| Compound | Symmetry | experiment | Theory | Volume [Å³ per atom] |
|---|---|---|---|---|
| Cu3Pt5 | R-3m | - | r²SCAN | 14.1 |
| 2H delafossite AlAgO2 | - | volume = 11.09 Å³/atom (diffraction) | PET-MAD-S 1.6 (machine-learned potential) | 11.0 |
| BiYO4 | I4_1/amd | - | HSE06 | 15.5 |
| IrMnTaTi | F-43m | - | SevenNet-l3i5 (machine-learned potential) | 15.0 |